Within SevenNet-0 (machine-learned potential), MnAu2 (space group C2/m) is found to have an average volume per atom of 17.1 Å³ per atom.
Within r2SCAN+D3(BJ), Al3InTeSe3 (space group Cm) is found to have an average distance from Al to its 4 nearest neighbors of 2.519 Å.
Within LDA, β-Sn (space group I4_1/amd) is found to have an average volume per atom of 26.1 Å³ per atom. In the lab, it shows a volume of 27.06 Å³/atom (298 K, diffraction).
Within PBEsol, Au2InAsS4 (space group P1) (at p = 4 GPa) is found to have a wavenumber of the lowest-lying optical phonon at the Brillouin zone centre (negative if imaginary) of 43.34 cm⁻¹.
SnCdCuAgSe4 (space group I-4) was studied in r2SCAN, where its wavenumber of the lowest-lying optical phonon at the Brillouin zone centre (negative if imaginary) equals 35.05 cm⁻¹.
Within MACE-MPA-0 (machine-learned potential), Pd6Ge2Si (space group P-62m) (remark: without LO-TO splitting) is found to have a highest Γ-point phonon frequency of 337 cm⁻¹.
Ag3SO4F (space group P-43m) was studied in HSE06, where its calculated lowest direct bandgap equals 3.778 eV.
PtAg3 (space group P63/mmc) was studied in LDA (remark: doubtful: it includes the strain energy of another functional's geometry), where its formation enthalpy equals 0.05 eV per atom.
Within r2SCAN, CdMgSe2 (space group P2_1/m) is found to have an average volume per atom of 24.7 Å³ per atom.
Within r2SCAN+rVV10, PbSi5C6 (space group C222) is found to have a calculated lowest direct bandgap of 2.006 eV.
GaPd2Zr (space group P6_3/mmc) was studied in MACE-MPA-0 (machine-learned potential), where its modulus of rigidity (Hill average) equals 52.80 GPa, its VRH Young's modulus equals 141.0 GPa, its stiffness matrix element C11 equals 219.0 GPa, its stiffness matrix element C12 equals 122.1 GPa, its stiffness matrix element C13 equals 86.57 GPa and its stiffness matrix element C33 equals 256.8 GPa.
Within HSE06+D3(BJ), CoAsO4 (space group C2/m) is found to have a wavenumber of the lowest-lying optical phonon at the Brillouin zone centre (negative if imaginary) of 253.1 cm⁻¹.
Within RS-DDH, vacancy-ordered double perovskite Cs2TeBr6 (space group Fm-3m) is found to have a calculated lowest direct bandgap of 3.582 eV.
Within rev-vdW-DF2, Mn2Au3 (space group I4/mmm) (remark: not the ground state) is found to have a calculated energy band gap of 0.00 eV.
stannite-type ZnCu2GeSe4 (+1% (001) biaxial strain) was studied in r2SCAN, where its lattice parameter a equals 5.634 Å, its unit cell dimension c equals 11.06 Å, its D_calc equals 5.497 g cm⁻³, its avg. NN distance r_NN equals 2.411 Å, its minimum first-shell distance around Zn equals 2.488 Å and its distance from zinc to the furthest atom in its first coordination sphere equals 2.488 Å. As measured, unstrained ZnCu2GeSe4 (stannite, I-42m) has a = 5.61, c = 11.047 Å (300 K). As measured, unstrained ZnCu2GeSe4 (tetragonal stannite, I-42m) has a density of 5.5 g/cm³ (observed).
Ir4P4TeSe3 (space group R3) (in the unit cell of Ir4As4TeSe3) was studied in HSE06, where its calculated energy band gap equals 2.08 eV.